Formula & Symmetry & Case & Theory & Remark & Result & measured \\
\hline
In2B3P5 & Fmm2 & at 0.5 GPa & DFT-LDA & - & N(E) within ~0.2 eV of EF 0.085 states/eV per atom & - \\
Hf2Ge2SeS & P4mm & - & DFT-LDA & - & volume 17.2 Å³/atom & - \\
NbPtNi2Si4 & Pm & - & DFT-LDA & doubtful: it includes the strain energy of another functional's geometry & enthalpy of formation -0.45 eV atom⁻¹ & - \\
WMoSe2Te2 & P3m1 & -1.5% biaxial strain in the (0001) plane & HSE & doubtful: the k-points may have missed a band edge, or a crossing of bands & computed E_gap 1.07 eV & - \\
MgCo6Ge6 & P6/mmm & - & GGA-PBE & - & N(E) within ~0.4 eV of EF 0.562 states/eV per atom & - \\
Cd3ZnSSe3 & R3m & - & PBEsol0 & - & computed smallest direct gap 2.163 eV & - \\
Hf2ZrSe6 & P-31m & under an applied pressure of 6 GPa & PET-MAD-S 1.6+D3(BJ) (machine-learned potential) & - & volume 22.2 Å³/atom & - \\
TiMn2 Laves phase & - & - & DFT-LDA & - & computed E_gap 0.00 eV & - \\
SiSn & Fm-3m & - & GFN1-xTB (tight binding) & without LO-TO splitting & ω_max(Γ) 309 1/cm & - \\
CaCdAsI & Pmm2 & +2% strain applied along the [001] axis & GGA-PBEsol & - & distance from Cd to its farthest first-shell neighbor 2.539 Å; mean transverse normal strain -0.801 % & - \\
Al4P2AsSb & P-42m & - & MACE-MPA-0+D3(BJ) (machine-learned potential) & - & enthalpy of formation -0.37 eV atom⁻¹ & - \\
Cu3PSb & Pmm2 & - & GGA-PBE & - & N(E) within ~0.2 eV of EF 0.382 states/eV per atom & - \\
Li3Ag & Fm-3m & - & GGA-PBEsol & - & elastic stiffness c44 21.68 GPa; Poisson's ratio (Voigt–Reuss–Hill average) 0.367 & - \\
MoRu2Pt2Al4 & P3m1 & - & r²SCAN & - & volume 17.1 Å³/atom & - \\
HgZn3S4 & P3m1 & - & DFT-LDA & - & directional harmonic mean hole mass ⟨1/mh*⟩⁻¹ 0.364 m₀ & - \\
Ru2Ir5Co5 & P3m1 & +2% biaxial strain in the (10-10) plane & GGA-PBEsol & - & total magnetic moment per atom 0.65 Bohr magnetons per atom & - \\
AlB2As3 & P-6m2 & under an applied pressure of 2 GPa & PBE+D3(BJ) & - & N(E) within ~0.4 eV of EF 0.259 states/eV per atom & - \\
VZr2TaSi4 & Pmm2 & - & GGA-PBEsol & - & enthalpy of formation -0.42 eV atom⁻¹ & - \\
GaAlO3 & Cm & under biaxial strain of +2.25% in the (001) plane, other dimensions fixed & MACE-MPA-0 (machine-learned potential) & - & strain energy Es 12.64 meV/atom; avg. in-plane stress (+ = tension) 8.368 GPa & - \\
Li2O & Fm-3m & under biaxial strain of +3.6% in the (001) plane, other dimensions fixed & GW (G0W0 from PBE) & - & computed E_gap 6.96 eV & unstrained Li2O (Fm-3m): optical gap 6.6 eV (optical absorption) \\
hexagonal close-packed Zr & - & - & AM05 & - & N(E) within ~0.2 eV of EF 1.007 states/eV per atom; orientationally averaged unscreened plasma frequency 4.111 eV; basal-plane Drude plasma energy ħω_p 3.925 eV; bare c-axis plasma frequency ωp,c 4.458 eV; product of resistivity and electron mean free path, averaged over directions 12.62 10⁻¹⁶ Ω m²; resistivity–mean free path product in the basal plane 15.20 10⁻¹⁶ Ω m² & - \\
InGaN2 & P-4m2 & +2% strain applied along the [100] axis & GFN1-xTB (tight binding) & - & strain energy Es 1.901 meV/atom; applied uniaxial stress (σ > 0 for tension) 2.148 GPa & - \\
B3Al2Sb5 & C2 & - & PBE+D3(BJ) & - & directional harmonic mean hole mass ⟨1/mh*⟩⁻¹ 0.189 m₀ & - \\
ZrSi3C2Ge2 & P3m1 & - & PET-OMat-S (machine-learned potential) & - & G_VRH 42.04 GPa; VRH-averaged elastic modulus E 110.6 GPa; elastic stiffness c11 149.9 GPa; elastic stiffness c12 72.34 GPa; elastic stiffness c13 66.23 GPa; elastic stiffness c33 192.8 GPa & - \\